{"formula": "Nb₂S₅", "sg": "C2/m", "xc": "DFT (PBE)", "density ρ [g/cm³]": 2.651, "mean nearest-neighbour distance [Å]": 2.303, "unit-cell parameter a [Å]": 9.837, "b lattice parameter [Å]": 8.314, "lattice constant c [Å]": 6.746, "conventional unit cell angle β [degrees]": 128.2}
{"formula": "TaSi2C3", "sg": "Cm", "xc": "DFT (PBEsol)", "density ρ [g/cm³]": 6.233, "mean nearest-neighbour distance [Å]": 1.798, "unit-cell parameter a [Å]": 19.49, "b lattice parameter [Å]": 2.618, "lattice constant c [Å]": 5.981, "conventional unit cell angle β [degrees]": 107.5}
{"formula": "B2 MgY", "sg": "Pm-3m", "experiment": "a = 3.76 Å (CsCl type)", "xc": "DFT (PBEsol)", "density ρ [g/cm³]": 3.541, "mean nearest-neighbour distance [Å]": 3.255, "unit-cell parameter a [Å]": 3.758, "avg. NN distance at the Y site (8 neighbors) [Å]": 3.255}
{"formula": "Ce₂CuS₄", "sg": "I4/mmm", "xc": "DFT (PBEsol)", "density ρ [g/cm³]": 5.578, "mean nearest-neighbour distance [Å]": 2.486, "unit-cell parameter a [Å]": 4.367, "lattice constant c [Å]": 14.74, "avg. NN distance at the Ce site (9 neighbors) [Å]": 3.015}
{"formula": "ordered Mo₀.₅W₀.₅S₃", "sg": "P4mm", "xc": "DFT (PBE)", "density ρ [g/cm³]": 2.944, "mean nearest-neighbour distance [Å]": 2.221, "unit-cell parameter a [Å]": 6.355, "mean radius of the first coordination shell around the sulfur site [Å]": 2.285}
{"formula": "ordered Mg₀.₄Cd₀.₆O", "sg": "Imm2", "xc": "DFT (r2SCAN)", "density ρ [g/cm³]": 5.394, "mean nearest-neighbour distance [Å]": 2.052, "unit-cell parameter a [Å]": 3.404, "b lattice parameter [Å]": 17.69, "lattice constant c [Å]": 4.763, "avg. NN distance at the Cd site (4 neighbors) [Å]": 2.201}
{"formula": "vacancy-ordered double perovskite Cs₂PtI₆", "case": "+2.4% equibiaxial strain in (001)", "xc": "DFT (r2SCAN)", "density ρ [g/cm³]": 5.133, "mean nearest-neighbour distance [Å]": 3.012, "distance from cesium to the closest atom in its first coordination shell [Å]": 4.096, "maximum first-shell bond length around cesium [Å]": 4.190, "lattice strain perpendicular to the (001) planes [%]": -2.560}
{"formula": "Cu₆Cl₅I", "sg": "Cmmm", "xc": "DFT (PBEsol)", "density ρ [g/cm³]": 5.586, "mean nearest-neighbour distance [Å]": 2.432, "unit-cell parameter a [Å]": 5.233, "b lattice parameter [Å]": 14.98, "lattice constant c [Å]": 5.197, "avg. NN distance at the Cu site (6 neighbors) [Å]": 2.572}
{"formula": "LiNaTa₂O₆", "sg": "R3", "xc": "DFT (PBEsol)", "density ρ [g/cm³]": 7.156, "mean nearest-neighbour distance [Å]": 1.992, "unit-cell parameter a [Å]": 5.344, "lattice constant c [Å]": 13.73, "avg. NN distance at the Na site (3 neighbors) [Å]": 2.287}
{"formula": "GaAlO3", "sg": "I4/mcm", "xc": "DFT (r2SCAN)", "density ρ [g/cm³]": 5.134, "mean nearest-neighbour distance [Å]": 1.877, "unit-cell parameter a [Å]": 5.279, "lattice constant c [Å]": 6.717, "avg. NN distance at the Ga site (4 neighbors) [Å]": 2.064}
{"formula": "rock-salt HfC", "sg": "Fm-3m", "case": "-1.5% biaxial strain in the (110) plane", "experiment": "unstrained HfC (face-centred cubic, Fm-3m): density 12.7 g/cm³ (theoretical density)", "xc": "DFT (PBE)", "density ρ [g/cm³]": 12.81, "mean nearest-neighbour distance [Å]": 2.294, "distance from hafnium to the closest atom in its first coordination shell [Å]": 2.294, "maximum first-shell bond length around hafnium [Å]": 2.320, "lattice strain perpendicular to the (110) planes [%]": 0.791}
{"formula": "ZrGa₃", "sg": "I4/mmm", "experiment": "a = 3.971, c = 8.729 Å (diffraction)", "xc": "DFT (PBEsol)", "density ρ [g/cm³]": 7.398, "mean nearest-neighbour distance [Å]": 2.731, "unit-cell parameter a [Å]": 3.863, "lattice constant c [Å]": 9.039, "avg. NN distance at the Zr site (12 neighbors) [Å]": 2.892}